Computed values

* LuTaS2Se2, isolated sheet: HSE03 computed E_g^dir 0.290 eV
* spinel Sn3N4 (space group Fd-3m): HSE06@PBE computed band gap 1.21 eV [experiment: band gap = 1.55 eV (γ, spinel)]
* NaAuC2N2 (space group R-3), +1% biaxial strain in the (0001) plane, other dimensions held: DFT-r2SCAN electron effective mass m* 0.28 m₀
* CsLiCoF4 (space group P4/mmm): LDA+U net spin moment 0.00 μB/atom
* Hf3Si3N8 (space group R3): DFT-PBE volume 11.8 Å3/atom
* Na2AlGaSe2Te2, isolated sheet: HSE06+D3(BJ) computed band gap 0.00 eV
* AuMn (space group Pm-3m), on the lattice of AuZn: DFT-PBEsol net spin moment 1.98 μB/atom
* K2PbPBr (space group Cmmm): DFT (LDA) volume 32.1 Å3/atom
* WMoS4 (space group P-6m2), +3.6% shear strain between [1-100] and [0001]: GFN1-xTB (tight binding) (remark: doubtful: it relaxed to a cell whose proportions differ from the given one's by over 8%) computed E_g^dir 1.133 eV [experiment: unstrained Mo0.5W0.5S2 (alloy, P63/mmc): smallest direct gap = 1.86 eV (300 K, A exciton transition energy, exciton binding not added)]
* Al4As3Sb (space group R3m), at 2 GPa: SevenNet-0 (machine-learned potential) (remark: without LO-TO splitting) highest-frequency Γ mode without LO–TO splitting 346 cm^-1
* Ta2AsP (space group Imm2), +1.6% biaxial strain in the (100) plane: MACE-MPA-0 (machine-learned potential) volume 16.8 Å3/atom
* ScAlO3 (space group R3c), -1.2% uniaxial strain along [0001]: SevenNet-l3i5+D3(BJ) (machine-learned potential) volume 9.8 Å3/atom [experiment: unstrained ScAlO3 (Pnma): volume = 9.30 Å³/atom (283 K, diffraction)]